Computed values

CsSiS3 (P-1), +1.5% uniaxial strain along [100]; r²SCAN; mean atomic volume: 28.5 Å³ per atom
TaSi3C4 (P3m1); MACE-MPA-0 (machine-learned potential); mean atomic volume: 11.5 Å³ per atom
Y2SiSe (P4/mmm); LDA; mean atomic volume: 22.8 Å³ per atom
Pd7Ir (Fm-3m); vdW-DF-C09; mean atomic volume: 14.4 Å³ per atom
Ga2Al2BSb5 (R3m); r²SCAN; mean atomic volume: 27.0 Å³ per atom
Y2SbO2 (I4/mmm); optB88-vdW; mean atomic volume: 19.6 Å³ per atom
NaCuC2 (P4/mmm); SG4; mean atomic volume: 17.1 Å³ per atom
tricopper silicide (Pm-3m); MACE-MPA-0 (machine-learned potential); mean atomic volume: 12.0 Å³ per atom
TiIrZnAl (F-43m); BLYP; mean atomic volume: 15.2 Å³ per atom
GaCl2I (C2/m), at a pressure of 1.5 GPa; HSE06+D3; mean atomic volume: 30.8 Å³ per atom
ScPt2In (Cmcm); HISS; mean atomic volume: 17.3 Å³ per atom
HfRh2Cu (Fm-3m); SevenNet-l3i5 (machine-learned potential); mean atomic volume: 15.1 Å³ per atom
Sc2YAlO6 (R-3); PET-MAD-S 1.6+D3(BJ) (machine-learned potential); mean atomic volume: 11.7 Å³ per atom
InGaS2 (P21/m); PBEsol; mean atomic volume: 26.7 Å³ per atom
Sr2NiCu (R3m); MACE-MPA-0 (machine-learned potential); mean atomic volume: 30.6 Å³ per atom
CaY3Pt4Cd2 (C2); HSE06; mean atomic volume: 21.9 Å³ per atom
AgInSn (P42/mmc); optB86b-vdW; mean atomic volume: 24.8 Å³ per atom
BaSrNi2O6 (Fm-3m); r²SCAN; mean atomic volume: 11.5 Å³ per atom
Na2AgAsSe4 (I-4); BEEF-vdW; mean atomic volume: 27.6 Å³ per atom
CaAuZn2Si (I4mm); r²SCAN; mean atomic volume: 18.7 Å³ per atom
HgTl2PbBr4 (C2/m); HISS+SOC; mean atomic volume: 34.6 Å³ per atom
KSrRhH6 (F-43m); PET-OMAD-S (machine-learned potential); mean atomic volume: 12.5 Å³ per atom
Ta4CuIrAl4 (Amm2); HSE12; mean atomic volume: 15.6 Å³ per atom
Al2NP (Pmc21); r²SCAN; mean atomic volume: 14.7 Å³ per atom
Ta5Zn (P-62m); r²SCAN; mean atomic volume: 17.8 Å³ per atom
cobalt monoboride (Pnma), (010) plane strained biaxially by -1.5%; r²SCAN+rVV10; mean atomic volume: 7.4 Å³ per atom [experiment: unstrained CoB (Pnma): volume 7.86 Å³/atom (diffraction)]
Ba2Pd2SiGe5 (Amm2); SevenNet-0 (machine-learned potential); mean atomic volume: 22.0 Å³ per atom
L12 Cu3Al; PET-OMat-S (machine-learned potential); mean atomic volume: 12.4 Å³ per atom
Sc2ZnO4 (R3m), at a pressure of 12 GPa; r²SCAN+D3(BJ); mean atomic volume: 11.4 Å³ per atom
HfCoGe2 (P4/nmm), (110) plane strained biaxially by +4.5%; PET-OMat-S (machine-learned potential); mean atomic volume: 17.0 Å³ per atom
KCaBiI6 (P312); MACE-MPA-0 (machine-learned potential); mean atomic volume: 49.2 Å³ per atom
Hf2SnN (R3m); PET-OMat-S (machine-learned potential); mean atomic volume: 16.8 Å³ per atom